Simulation summary

InSbSeTe2 (Imm2) / DFT (PBEsol) / ρ_calc: 6.668 g/cm3 / mean nearest-neighbour (NN) spacing: 2.963 Å / a: 4.261 Å / b: 6.055 Å / c lattice constant: 22.03 Å / ⟨d⟩ from the In site to its 6 NNs: 3.026 Å
zinc blende ZnTe / DFT (PBEsol) / ρ_calc: 5.766 g/cm3 / mean nearest-neighbour (NN) spacing: 2.623 Å / a: 6.058 Å / ⟨d⟩ from the Zn site to its 4 NNs: 2.623 Å; vs lab value: density 5.636 g/cm³ (zincblende), a = 6.103 Å (cubic)
GdB5C (P4mm) / DFT (PBE) / ρ_calc: 5.556 g/cm3 / mean nearest-neighbour (NN) spacing: 1.780 Å / a: 4.140 Å / c lattice constant: 3.894 Å / ⟨d⟩ from the Gd site to its 24 NNs: 2.984 Å
NbRu (P4/mmm) / DFT (PBEsol) / ρ_calc: 10.42 g/cm3 / mean nearest-neighbour (NN) spacing: 2.725 Å / a: 3.027 Å / c lattice constant: 3.373 Å / minimum pair distance r_min around Ru sites: 2.725 Å; vs lab value: a = 3.053, c = 3.408 Å (diffraction)
ScYSi2O7 (C2) / DFT (PBE) / ρ_calc: 3.654 g/cm3 / mean nearest-neighbour (NN) spacing: 1.741 Å / a: 6.750 Å / b: 8.776 Å / c lattice constant: 4.735 Å / lattice angle β of the conventional cell: 101.9 degrees
Zr2SrBaO6 (Fm-3m), (001) plane strained biaxially by -0.8% / DFT-LDA / ρ_calc: 6.021 g/cm3 / mean nearest-neighbour (NN) spacing: 2.221 Å / shortest Ba–neighbor distance in the first coordination shell: 2.894 Å / longest Ba–neighbour distance in the first coordination sphere: 2.912 Å / strain perpendicular to the (001) plane: 0.392 %
Ag3Pt (Pm-3m), (001) plane strained biaxially by +2.25% / DFT (PBEsol) / ρ_calc: 13.26 g/cm3 / mean nearest-neighbour (NN) spacing: 2.818 Å / shortest Ag–neighbor distance in the first coordination shell: 2.818 Å / longest Ag–neighbour distance in the first coordination sphere: 2.898 Å / strain perpendicular to the (001) plane: -3.460 %
Pb5CdS6 (Cmm2) / rev-vdW-DF2 / ρ_calc: 7.079 g/cm3 / mean nearest-neighbour (NN) spacing: 2.802 Å / a: 7.288 Å / b: 21.63 Å / c lattice constant: 3.990 Å / ⟨d⟩ from the Pb site to its 4 NNs: 2.961 Å
In3LuO6 (R3) / DFT (PBE) / ρ_calc: 7.632 g/cm3 / mean nearest-neighbour (NN) spacing: 2.161 Å / a: 5.587 Å / c lattice constant: 14.86 Å / ⟨d⟩ from the Lu site to its 6 NNs: 2.231 Å
MnBr2 (R-3m) / rev-vdW-DF2 (remark: not the ground state) / ρ_calc: 4.484 g/cm3 / mean nearest-neighbour (NN) spacing: 2.683 Å / a: 3.833 Å / c lattice constant: 18.75 Å / ⟨d⟩ from the Mn site to its 6 NNs: 2.683 Å; vs lab value: a = 3.872, c = 18.85 Å (CdCl2 type, with about 0.01 mol% LiBr, hexagonal axes, X-ray powder diffraction); MnBr2 (P-3m1): density 4.38 g/cm³ (given as specific gravity)
Nd2O2Se (P-3m1) / DFT (PBEsol) (remark: not the ground state) / ρ_calc: 7.215 g/cm3 / mean nearest-neighbour (NN) spacing: 2.454 Å / a: 3.918 Å / c lattice constant: 6.917 Å / ⟨d⟩ from the Nd site to its 4 NNs: 2.333 Å; vs lab value: a = 3.975, c = 6.985 Å (diffraction)
GeGaInSe4 (I-4m2) / DFT (PBEsol) / ρ_calc: 5.955 g/cm3 / mean nearest-neighbour (NN) spacing: 2.602 Å / a: 5.480 Å / c lattice constant: 10.64 Å / ⟨d⟩ from the Ga site to its 6 NNs: 2.675 Å
L12 PdFe3 / DFT (PBE) / ρ_calc: 8.771 g/cm3 / mean nearest-neighbour (NN) spacing: 2.637 Å / a: 3.729 Å / ⟨d⟩ from the Pd site to its 12 NNs: 2.637 Å; vs lab value: a = 3.818 Å (diffraction)
WP (P63mc) / DFT (PBEsol) / ρ_calc: 11.27 g/cm3 / mean nearest-neighbour (NN) spacing: 2.389 Å / a: 2.994 Å / c lattice constant: 8.150 Å / minimum pair distance r_min around W sites: 2.389 Å; vs lab value: WP (MnP-type, Pnma): density 12.3 g/cm³
MnBaSb2 (I4/mmm) / DFT (PBEsol) / ρ_calc: 6.244 g/cm3 / mean nearest-neighbour (NN) spacing: 3.001 Å / a: 4.385 Å / c lattice constant: 24.11 Å / mean radius of the first coordination shell around the antimony site: 3.107 Å; vs lab value: a = 4.53, c = 24.34 Å (D023)
TiZr2SiO8 (Cmm2) / DFT (PBEsol) / ρ_calc: 4.935 g/cm3 / mean nearest-neighbour (NN) spacing: 1.894 Å / a: 6.496 Å / b: 6.558 Å / c lattice constant: 6.104 Å / ⟨d⟩ from the Zr site to its 6 NNs: 2.085 Å